First-principles data

A (001) slab of lacunar spinel V4GaS8 [F-43m, cubic] (slab thickness = 9.6 Å) was studied in DFT (r2SCAN) (remark: doubtful), where its work function φ equals 5.3 eV.
The (100) surface of TiVO4 [P-421m] (9.1 Å film) was studied in DFT (PBEsol) (remark: doubtful), where its work function φ equals 5.6 eV.
Within RPBE, a free-standing 2D crystal of tantalum disulfide [R-3m, rhombohedral] (1 layer thick) is found to have a work function φ of 4.9 eV. Measurements on TaS2 (P63/mmc) find a work function of 5.6 eV.
Within DFT-LDA, a (100) slab of IrSbS [Pmn21, orthorhombic] (slab thickness = 7.7 Å) is found to have a work function φ of 5.2 eV.
The (100) surface of Hf3ZrTi2N6 [C2/m] (14.1 Å film) was studied in DFT (r2SCAN), where its work function φ equals 3.0 eV.
Within DFT (PBE), a (100) slab of Ti2GeSi3 [C2, monoclinic] (slab thickness = 8.5 Å) is found to have a work function φ of 4.2 eV.
A (110) slab of NiCuAl2 [P4/mmm, tetragonal] (slab thickness = 6.2 Å) was studied in DFT (PBE), where its work function φ equals 4.6 eV.
A (001) slab of FeB-type manganese monoboride [Pnma, orthorhombic] (slab thickness = 8.2 Å) was studied in revPBE, where its work function φ equals 4.7 eV.